Calculated properties

- rhombohedral Ti3Nb2N5 (R-3m): PET-OMat-S (machine-learned potential) volume per atom 10.2 Å³/atom
- rock-salt vanadium nitride (Fm-3m): LDA volume per atom 8.3 Å³/atom; vs experiment: volume = 8.82 Å³/atom (293 K, diffraction)
- monoclinic Mg3CdHgSSe4 (Pm), under biaxial strain of -1.2% in the (001) plane: PBEsol volume per atom 26.0 Å³/atom
- monoclinic Si8C7Ge (Pm), +1.5% [010] uniaxial strain: PET-OMAD-S (machine-learned potential) volume per atom 11.5 Å³/atom
- CaSc2Ge2 (P4mm): PET-OMAD-S (machine-learned potential) volume per atom 29.3 Å³/atom
- rhombohedral sodium yttrium fluoride (R-3m): PBEsol volume per atom 13.8 Å³/atom
- hexagonal lead selenide (P63/mmc): GFN1-xTB (tight binding) volume per atom 26.2 Å³/atom; vs experiment: PbSe (Fm-3m): volume = 28.67 Å³/atom (298 K, diffraction)
- tetragonal Li8O3S (P-42m): MACE-MPA-0 (machine-learned potential) volume per atom 14.8 Å³/atom
- triclinic YSc2AlN4 (P1), ordered, space group P1, 50% unlike pairs: PBEsol volume per atom 11.4 Å³/atom
- tetragonal Sr2HfRuO6 (I4/m), under biaxial strain of +1% in the (001) plane: PBEsol volume per atom 12.9 Å³/atom
- orthorhombic SnPbO3 (Amm2), under biaxial strain of -3.6% in the (001) plane: LDA volume per atom 12.7 Å³/atom; vs experiment: unstrained SnPbO3 (Fd-3m): volume = 15.39 Å³/atom (diffraction)
- orthorhombic TiSi2O6 (C222), ordered, space group C222, 33% unlike pairs: PBE volume per atom 16.0 Å³/atom
- 18R-zinc sulfide (R3m), -0.5% [0001] uniaxial strain: PBEsol volume per atom 19.2 Å³/atom; vs experiment: unstrained ZnS (4-layer polytype, P63mc): volume = 19.81 Å³/atom (diffraction)
- monoclinic In2GaAlP4 (Cm), under biaxial strain of -3% in the (001) plane: PBEsol volume per atom 21.9 Å³/atom
- orthorhombic tridymite (silica) (C2221), under biaxial strain of +3% in the (100) plane: RPBE volume per atom 16.2 Å³/atom; vs experiment: unstrained SiO2 (C2221): volume = 15.08 Å³/atom (diffraction)
- tetragonal Rh2Ni3Al10 (P4/mmm), under biaxial strain of +1.5% in the (001) plane: PBE volume per atom 16.4 Å³/atom
- orthorhombic In2GaAs3 (Imm2): MACE-MPA-0 (machine-learned potential) volume per atom 27.7 Å³/atom
- rhombohedral InAlO3 (R3m): MACE-MPA-0+D3(BJ) (machine-learned potential) volume per atom 12.5 Å³/atom
- cubic CsRbSnBr6 (F-43m): r2SCAN+D3(BJ) volume per atom 34.3 Å³/atom
- Li2CO3 (C2/c): PBE volume per atom 9.0 Å³/atom; vs experiment: volume = 9.73 Å³/atom (diffraction)
- cubic tetrairon nitride (Pm-3m), +1% [001] uniaxial strain: rSCAN (remark: doubtful) volume per atom 10.9 Å³/atom; vs experiment: unstrained Fe4N (P-43m): volume = 10.89 Å³/atom (diffraction)
- cubic Li2PbIn (Fm-3m): PBE volume per atom 21.5 Å³/atom
- tetragonal In5GaP6 (P-4m2): r2SCAN volume per atom 24.8 Å³/atom
- monoclinic AuIn2Sn2 (C2/m): PBE volume per atom 25.7 Å³/atom
- tetragonal Mg2CuZnO4 (P4/mmm): PBEsol volume per atom 9.4 Å³/atom
- WHfS3Te (P3m1), at 0.5 GPa: PBE+D3(BJ) volume per atom 20.6 Å³/atom
- rhombohedral Fe5CuSe6 (R-3): PBE volume per atom 16.1 Å³/atom
- Mg2HgIn2Bi (Pm): LDA volume per atom 23.3 Å³/atom
- monoclinic Hg2SSe (Cm): LDA volume per atom 26.4 Å³/atom
- orthorhombic Fe3CoB2 (Fmm2), +2.4% [010] uniaxial strain: MACE-MPA-0 (machine-learned potential) volume per atom 9.0 Å³/atom
- shandite-type Ni3Tl2S2, under biaxial strain of +3% in the (10-10) plane: PET-OMAD-S (machine-learned potential) volume per atom 17.1 Å³/atom
- WO3 (Pbcm): PET-MAD-S 1.6 (machine-learned potential) volume per atom 13.9 Å³/atom; vs experiment: WO3 (P21/c): volume = 13.22 Å³/atom (diffraction)